Within PBEsol, cubic zinc(II) sulfide (biaxial ε∥ = +0.8%, (001) plane) is found to have a mean atomic volume of 19.4 Å^3/atom. Experiment gives unstrained ZnS (F-43m) a volume of 19.09 Å³/atom (diffraction).

WSSe [P3̄m1, no. 164] (P3̄m1 configuration, 14% heteroatomic pairs) was studied in PBE+D3(BJ), where its mean atomic volume equals 18.6 Å^3/atom.